Br<sub>2</sub>Fe<sub>2</sub>O<sub>5</sub>Sr<sub>3</sub> (I4/mmm, No. 139), +1.5% biaxial strain in the (001) plane, other dimensions held
functional: PBE+D3(BJ)
remark: not the ground state
calculated E<sub>g</sub>: 0.00 eV

Au<sub>3</sub>NiSn<sub>4</sub> (P-3m1, No. 164)
functional: revPBE
N(E) within ~0.2 eV of E<sub>F</sub>: 0.391 states/eV per atom

ordered In<sub>0.25</sub>Ga<sub>0.75</sub>Te (P3m1, No. 156), -1.5% uniaxial strain along [1-100]
functional: rVV10
V/N: 32.6 Å³ per atom

ordered Mg<sub>0.5</sub>Zn<sub>0.5</sub>Se (R3m, No. 160), at 4.5 GPa
functional: DFT (PBE)
hole eff. mass (directional harmonic avg.): 0.328 m0

Au2CdGeSe4 (I-42m)
functional: SevenNet-l3i5+D3(BJ) (machine-learned potential)
V/N: 26.4 Å³ per atom

BaSrTi2O6 (Fm-3m), +1.5% biaxial strain in the (001) plane
functional: DFT (PBE)
V/N: 12.9 Å³ per atom

silver
functional: DFT (PBE)
total DOS at the Fermi energy: 0.278 states/eV per atom
avg. Fermi velocity v<sub>F</sub>: 13.95 10⁵ m/s
shear modulus (VRH average): 27.77 GPa
Hill Young's modulus E<sub>H</sub>: 75.72 GPa
elastic modulus C<sub>44</sub>: 41.99 GPa
transverse sound velocity v<sub>t</sub> of the polycrystalline aggregate: 1.664 km s⁻¹
experimental value: shear modulus 28 GPa (single crystal), Young's modulus 76 GPa (fcc, 293 K), C44 45.4 GPa (fcc, single crystal, 298 K, adiabatic), transverse speed of sound 1690 m/s (fcc)

lithium zinc phosphide (F-43m, No. 216)
functional: HSE06 hybrid DFT
calculated E<sub>g</sub>: 1.84 eV
experimental value: band gap 2.04 eV (direct)

Sb3InSe2Te4, sheet
functional: DFT (PBE)
remark: doubtful
electron affinity (EA): 4.43 eV

Sb2Se2Te (R3m)
functional: LAK
calculated E<sub>g</sub>: 0.33 eV

rock-salt CsF (Fm-3m), +2% biaxial strain in the (001) plane
functional: PBEsol+D3
elastic strain energy: 3.684 meV/atom
average in-plane stress (tensile positive): 1.060 GPa

O<sub>8</sub>Sn<sub>3</sub>Zr (P-4m2, No. 115)
functional: DFT (PBE)
ΔH<sub>f</sub>: -2.04 eV per atom

HgMgTe<sub>3</sub>Zn (C222, No. 21)
functional: SevenNet-l3i5+D3(BJ) (machine-learned potential)
shear modulus (VRH average): 13.41 GPa
Hill Young's modulus E<sub>H</sub>: 36.30 GPa
maximum phonon frequency at Γ (simulation cell): 260.2 cm⁻¹
energy relative to the Imm2 ordering: 0.927 meV/atom

CuAu-ordered In<sub>0.5</sub>Ga<sub>0.5</sub>Sb
functional: DFT (PBEsol)
remark: doubtful
elastic modulus C<sub>44</sub>: 30.96 GPa
ν<sub>H</sub>: 0.292
estimated Vickers hardness (empirical correlation): 3.404 GPa
v<sub>L</sub> (polycrystal): 3.692 km s⁻¹
transverse sound velocity v<sub>t</sub> of the polycrystalline aggregate: 2.000 km s⁻¹
Debye characteristic temperature from elastic data: 210.3 K

LuO<sub>7</sub>ScSi<sub>2</sub> (C2, No. 5), -2.25% uniaxial strain along [100]
functional: SevenNet-l3i5 (machine-learned potential)
V/N: 12.1 Å³ per atom

GaAl2F9 (P4/mmm)
functional: SevenNet-l3i5 (machine-learned potential)
elastic modulus C<sub>44</sub>: 46.79 GPa
ν<sub>H</sub>: 0.257
v<sub>L</sub> (polycrystal): 8.117 km s⁻¹
transverse sound velocity v<sub>t</sub> of the polycrystalline aggregate: 4.641 km s⁻¹
Debye characteristic temperature from elastic data: 658.8 K

ordered HfPtSe<sub>1.5</sub>S<sub>2.5</sub>, 2D slab, +0.75% biaxial strain in its plane
functional: r2SCAN+rVV10
valence band maximum below the vacuum level: 6.03 eV

ordered Mg<sub>0.25</sub>Cd<sub>0.25</sub>Zn<sub>0.5</sub>O (P-42m, No. 111)
functional: TPSS
calculated E<sub>g</sub>: 0.84 eV

hafnium oxide (P4<sub>2</sub>/nmc, No. 137)
functional: r2SCAN meta-GGA
bulk modulus: 203 GPa
experimental value: HfO2 (PbCl2 type, Pnma): bulk modulus 340 GPa

CuLaC2O6 (R-3)
functional: SevenNet-0 (machine-learned potential)
minimum optical phonon frequency ω<sub>min</sub> at the Γ point (imaginary modes negative): -29.02 cm⁻¹

19H-silicon carbide
functional: DFT (PBE)
V/N: 10.5 Å³ per atom
experimental value: volume 10.34 Å³/atom (diffraction)

HgBr (I4/mmm)
functional: r2SCAN+D3(BJ)
V/N: 30.4 Å³ per atom
experimental value: volume 30.00 Å³/atom (diffraction)

tetragonal FeZr<sub>2</sub>, +1.12% shear strain between [001] and [110]
functional: r2SCAN meta-GGA
N(E) within ~0.2 eV of E<sub>F</sub>: 0.870 states/eV per atom
elastic strain energy: 0.196 meV/atom
τ<sub>shear</sub>: 0.294 GPa

VReS4, two-dimensional structure, under an in-plane biaxial strain of -2%
functional: r2SCAN meta-GGA
remark: doubtful
hole eff. mass (directional harmonic avg.): 1.545 m0

Al<sub>2</sub>LuO<sub>6</sub>Y (R32, No. 155), at 6 GPa
functional: HSE06@PBE
calculated E<sub>g</sub>: 7.25 eV

YSc2InN4 (I4/mmm)
functional: DFT (PBEsol)
remark: doubtful
hole eff. mass (directional harmonic avg.): 0.425 m0

MgZnF4 (Cmmm), +0.8% uniaxial strain along [010]
functional: DFT-LDA
minimum optical phonon frequency ω<sub>min</sub> at the Γ point (imaginary modes negative): 56.67 cm⁻¹

TlBr, sheet
functional: SCAN
remark: without LO-TO splitting
top zone-centre optical mode: 114 cm⁻¹

ordered Ba<sub>0.5</sub>Sr<sub>0.5</sub>HfO<sub>3</sub> (P4/mmm, No. 123), at 7.5 GPa
functional: DFT (PBEsol)
calculated E<sub>g</sub>: 3.71 eV

cubic CuO<sub>4</sub>Rh<sub>2</sub>, +1.5% uniaxial strain along [110], other dimensions held
functional: DFT (PBEsol)
highest spin magnetic moment among all atomic sites: 0.229 μ_B
elastic strain energy: 1.527 meV/atom
experimental value: CuO4Rh2 (I41/amd): ordered moment 0.56 μB (for Cu, reduced by quantum fluctuations, at 4 K, by neutron diffraction, on a powder)

h-FeLuO<sub>3</sub> (P6<sub>3</sub>cm, No. 185), -2.4% uniaxial strain along [0001]
functional: DFT (PBE)
highest spin magnetic moment among all atomic sites: 3.426 μ_B
elastic strain energy: 3.320 meV/atom
uniaxial stress (+ tensile, − compressive): -3.956 GPa
experimental value: unstrained FeLuO3 (P63cm): ordered moment 2.84 μB (for Fe, 6 K, neutron diffraction)

lead cobalt tungstate (C2/m, No. 12)
functional: r2SCAN meta-GGA
total magnetic moment per atom: 0.00 μB/atom